Computed values

We ran PBEsol on perovskite CrEuO3 (remark: not the ground state) and found that its net magnetization is 1.8 μB per atom.
When TiErGe (#129) is calculated with HSE06, the net magnetization is 1.2 μB per atom. Measurements on it find a saturation moment per atom of 2.767 μB (polycrystal, in a saturating field, 2 K, magnetisation isotherm up to 7 T).
When the (110) surface of CoNiCu (P4mm) (3.5 Å film) is calculated with HSE06, the net magnetization is 1.0 μB per atom.
We ran r2SCAN on a film with its surfaces parallel to the (10-11) planes of Al2Ni2Co (~9 Å thick, indexed on the ordered crystal's axes, outermost Al replaced by Cu) and found that its net magnetization is 0.4 μB per atom.
When Cd11AlFe2 (#8) is calculated with WC, the net magnetization is 0.3 μB per atom.
When a (100) slab of NiRh (#141) (3.6 Å slab) is calculated with PBEsol, the net magnetization is 0.6 μB per atom.
When a film with its surfaces parallel to the (101) planes of Fe8N (ca. 8 Å thick, outermost iron exchanged for cobalt) is calculated with optPBE-vdW, the net magnetization is 2.0 μB per atom.
When a (10-10) slab of Mn3Ti2Si (#194) (4.1 Å slab) is calculated with PBEsol+SOC, the net magnetization is 0.6 μB per atom.
When the (001) surface of Pt8Ni (I4/mmm) (3.9 Å film) is calculated with r2SCAN, the net magnetization is 0.3 μB per atom.
When PtSn2V2Se10 (Cm) is calculated with r²SCAN+rVV10, the net magnetization is 0.2 μB per atom.
When CoAg2Ba2O2Se2 (#139) is calculated with LDA, the net magnetization is 0.3 μB per atom.
We ran HSE06 on the (010) surface of CoCu5Al4 (C2/m) (4.0 Å film) and found that its net magnetization is 0.2 μB per atom.
We ran r2SCAN on a (10-11) slab of Pt2CoO6 (#162) (12.0 Å slab) and found that its net magnetization is 0.5 μB per atom.
When MgMnTe2 (P-4m2) is calculated with PBEsol (remark: not the ground state), the net magnetization is 1.2 μB per atom.
When SnV2HfS8 (#6) is calculated with rVV10, the net magnetization is 0.2 μB per atom.
When the (001) surface of Cr2Ta2C3 (C2/m) (9.7 Å film) is calculated with PBEsol, the net magnetization is 0.1 μB per atom.